Calculated properties

strontium platinum gold silicide (Sr2Pt3AuSi4) [P-4m2, tetragonal], Li-for-Au substitution (Li(Au)), 1 in 4 by vdW-DF-cx => density of states within about 0.4 eV of the Fermi level 0.428 states/eV per atom
ZnSiO3 (zinc metasilicate) [Ibam, orthorhombic], Sb-for-Si substitution (Sb(Si)), 1 in 8 by r²SCAN => computed widest gap near the Fermi level 2.158 eV, computed gap between filled and empty levels 1.109 eV
intermetallic Sr2Au3Ga4Bi [P-4m2, tetragonal], neutral Au monovacancy (V(Au)) (8-fold site), 30-atom cell by GGA-PBEsol (remark: doubtful: it relaxed to a cell whose proportions differ from the given one's by over 8%) => density of states within about 0.4 eV of the Fermi level 0.360 states/eV per atom
chalcopyrite silver aluminum telluride by GGA-PBEsol => volume 29.8 Å³ per atom [expt.: volume = 29.31 Å³/atom (diffraction)]
cadmium mercury zinc sulfide (CdHg2ZnS4) [P3m1, trigonal] by r2SCAN+rVV10 => hole mass (harmonic mean over directions) 0.210 m_e
intermetallic HfCu4Zn4 [I4/mmm, tetragonal], (110) surface plane, 11.9 Å film by HSE12 => density of states within about 0.2 eV of the Fermi level 0.329 states/eV per atom
PtAl5 [I4/mcm], Au substituting for Pt, 1 in 4 by MS1 (remark: doubtful) => density of states within about 0.4 eV of the Fermi level 0.218 states/eV per atom
Na2ZnPH [P21/m], (100) surface, 12.0 Å film by GGA-PBEsol => surface energy 0.30 J/m²
rubidium thallium indium iodide (RbTlIn2I4) [P2/m, monoclinic], Hg-for-Tl substitution (Hg(Tl)), 1 in 4 by optPBE-vdW (remark: doubtful: it includes the strain energy of another functional's geometry) => substitution energy 1.61 eV
Ti2GaC MAX phase [P6_3/mmc, hexagonal], Mg-for-Ti substitution (Mg(Ti)), 1 in 16 by HSE => substitution energy 2.65 eV
Al1 C1 N2 Ti4 [P6_3/mmc, hexagonal], Pb-for-Al substitution (Pb(Al)), 25% Pb by optB88-vdW => density of states within about 0.4 eV of the Fermi level 0.438 states/eV per atom
intermetallic Ca3Pt4Ga4 [I-42m, tetragonal], neutral Ca monovacancy (V(Ca)) (site 1 of 2), 33-atom cell, from the pure elements by vdW-DF3-opt2 (remark: doubtful: it includes the strain energy of another functional's geometry) => formation energy 2.58 eV
intermetallic LaCuIn [P31m, trigonal] by HSE12s => density of states within about 0.4 eV of the Fermi level 0.580 states/eV per atom
copper nickel oxide (Cu3NiO4) [Fmmm, orthorhombic] by DFT-LDA (remark: doubtful: it includes the strain energy of another functional's geometry) => energy of mixing from CuO and NiO in the P42/mmc structure 3.385 meV/atom
lutetium cobalt germanide (LuCo2Ge2) [I4/mmm, tetragonal], (100) surface plane, 3.9 Å film by PBEsol+DMFT => largest lasting moment of a d shell in the paramagnet 0.322 μB, largest instantaneous moment of a d shell 1.425 μB, mass enhancement of the quasiparticles 1.460
PdPtSb2 [P-3m1], neutral Pd-on-Sb antisite, 36-atom cell, from the pure elements by PET-OMAD-S (machine-learned potential) => formation energy 1.22 eV
Hf1 S2 Se2 V1 [Pm, monoclinic], sheet, 1 layer by HSE06+D3(BJ) (remark: doubtful: the cells may be in different spin or electronic states, so their differences needn't come from the stated change) => density of states within about 0.2 eV of the Fermi level 0.147 states/eV per atom, spin polarisation near the Fermi level 40.92 %, largest spin moment on one atom 1.456 μB
Ti5Pt3 [Cmmm], Pd substituting for Pt (next to 4 Pt and 8 Ti), 1 in 12 by r²SCAN => substitution energy 0.86 eV
Cd3 Pb3 S5 Se1 [P1, triclinic], neutral S-on-Pb antisite defect (S(Pb)) (site 2 of 3), 24-atom cell by r²SCAN => mean outward shift of the defect site's first shell of neighbours 0.076 Å, largest shift of a host atom 0.926 Å
iron tin germanide (Fe13Sn2Ge) [P4/mmm, tetragonal] by PET-OMat-S (machine-learned potential) => transverse speed of sound in a polycrystal 2.441 km/s, elastic Debye temperature 348.8 K
intermetallic PtCoMn4 [P2_1/m, monoclinic] by HSE => density of states within about 0.4 eV of the Fermi level 0.323 states/eV per atom, spin polarisation near the Fermi level -21.08 %, largest spin moment on one atom 4.247 μB
rubidium osmium fluoride (Rb2OsF6) [Fm-3m, cubic], (111) surface plane, 14.9 Å film by r²SCAN => largest spin moment on one atom 1.206 μB
WPd12 [Im-3], Au substituting for Pd, 1 in 24 by HSEsol => density of states within about 0.4 eV of the Fermi level 0.618 states/eV per atom
tantalum cobalt nickel silicide (TaCoNiSi3) [R3m, rhombohedral] by HSE => computed band gap 0.15 eV